When rutile (TiO2) is calculated with revTPSS, the incompressibility is 221 GPa. In the lab, it shows a bulk modulus of 216 GPa (rutile).
When B2 MgAg in Pm-3m is calculated with B3LYP, the incompressibility is 60 GPa. When it is measured, the bulk modulus is 68.6 GPa (beta', single crystal, 77 K, from single-crystal elastic constants).
We ran rev-vdW-DF2 on Ni3Sn-type Sc3In and found that its longitudinal wave velocity vl is 5.12 km/s, its transverse speed of sound is 2.96 km/s and its Debye characteristic temperature is 346 K. When it is measured, the Debye temperature is 343 K (from elastic constants, sound velocity).
We ran HSE06 on Cs2CdGe3S8 in P212121 and found that its E_f is -0.8 eV atom⁻¹.
We ran HSE06 on Mn3Sn in P63/mmc and found that its spin magnetic moment of Mn is 4.38 μ_B. As measured, it has an ordered moment of 3 μB (hexagonal, AB-stacked breathing kagome, for Mn, neutron diffraction).
When C15 NbCr2 in Fd-3m is calculated with r2SCAN+D4, the G_iso is 63.9 GPa, the E_iso is 177 GPa, the isotropic transverse contraction ratio is 0.381, the c11 is 314 GPa, the c12 is 212 GPa and the c13 is 212 GPa. When NbCr2 (Fd-3m) is measured, the shear modulus is 79.6 GPa (experiment quoted from Chu et al. 1995), the Young's modulus is 214.1 GPa (experiment quoted from Chu et al. 1995) and the Poisson's ratio is 0.32 (experiment quoted from Thoma et al. 1997).
We ran LAK on HgF in I4/mmm and found that its E_f is -1.4 eV atom⁻¹. Experiment gives it a formation enthalpy of -1.2576 eV/atom (298 K).
When AlB2-type YB2 is calculated with B3LYP, the atomic volume is 12 Å^3/atom. Measurements on it find a volume of 12.12 Å³/atom (diffraction).
When monoclinic Ga2S3 in Cc is calculated with HSE06, the theoretical bandgap energy is 2.9 eV. When it is measured, the optical gap is 3.44 eV (α, monoclinic).
We ran SCAN on Cu12Sb4S13 in I-43m and found that its atomic volume is 19 Å^3/atom. Experimentally, it has a volume of 19.00 Å³/atom (295 K, diffraction).
We ran r2SCAN0 on CdCl2 in R-3m (remark: without LO-TO splitting) and found that its top zone-centre optical mode is 227 1/cm.
We ran PBEsol on GdPd in Cmcm and found that its atomic volume is 22 Å^3/atom. Experimentally, GdPd (Cmcm) has a volume of 22.41 Å³/atom (diffraction).
We ran SCAN on corundum-type V2O3 in R-3c and found that its a-axis length is 4.987 Å and its length of lattice vector c is 13.924 Å. Experiment gives it a = 4.955 Å (corundum).
We ran HSE06+D3 on ZrB12 in Fm-3m and found that its E_f is -0.2 eV atom⁻¹.
When Ce7Ni3 in P63mc is calculated with r2SCAN, the a-axis length is 9.637 Å and the length of lattice vector c is 6.132 Å.
We ran r2SCAN+D4 on inverse spinel MgFe2O4 in Imma and found that its atomic volume is 10 Å^3/atom. As measured, MgFe2O4 (P4122) has a volume of 9.98 Å³/atom (diffraction).